Simulation summary

Q: What does linear response in r2SCAN give for ScS (scandium sulfide) [P6_3/mmc]?
A: The electron-phonon coupling strength is 0.47.
Experiment gives ScS (rocksalt, Fm-3m) an electron–phonon coupling constant of 0.61 (ceramic, by McMillan's formula, specific heat with McMillan formula).

Q: What does a model fitted to full electron-phonon transport (PBEsol, on bands fitted to HSE06's, with spin-orbit coupling) give for InTe (indium telluride) [Pnnm] (carriers: holes)?
A: The highest direction-averaged hole power factor (PF), modeled by a fit to full matrix elements is 16 μW/(cm K²).

Q: What does DFT-HSE06 give for SbAsTe2S [R3m]?
A: The calculated bandgap energy is 0.7 eV.

Q: What does r2SCAN+rVV10 give for Ba2Ge4Te3Se7 [Cc]?
A: The calculated bandgap energy is 1.0 eV.

Task: estimate the DFT-r2SCAN result for Ca3IrO6 (calcium iridium oxide) [R-3].
Answer: site magnetic moment (max.) 1.21 μB, volume magnetization μ_0M 0.00 T and magnetic energy difference ΔE = E_other − E_FM (lowest-energy other order) -23 meV per magnetic atom

Q: What does r2SCAN+rVV10 give for Ti(SeO3)2 [Pa-3]?
A: The bulk modulus B_0 is 37 GPa.

Task: estimate the DFT-PBEsol result for TiTaIrPtSi2 [Pmm2].
Answer: formation energy from the elements -0.8 eV/atom

Task: estimate the DFT-r2SCAN result for BiBeSiBO6 [Pca21].
Answer: atomic volume 10 Å3/atom

Q: What does DFT-HSE06 give for Ba2InSbSe5 [Cmc2_1]?
A: The calculated bandgap energy is 1.5 eV.
Experimentally, it has a band gap of 1.92 eV (powder).

Q: What does DFT-HSE06 give for the Na-Zn-Sn-Bi compound NaZnSnBi [P2_12_12_1] (remark: without spin-orbit coupling)?
A: The calculated bandgap energy is 0.3 eV.

Task: estimate the Boltzmann equation in r2SCAN result for BaZnI4 (barium zinc iodide) [P2_1/c] (temperature: 300).
Answer: mean fractional phonon linewidth ⟨Γ/ω⟩ at T = 300 K from r²SCAN 9.3 %

Task: estimate the r2SCANh result for BaNbO2N [P3_1].
Answer: total (electronic + ionic) dielectric constant 37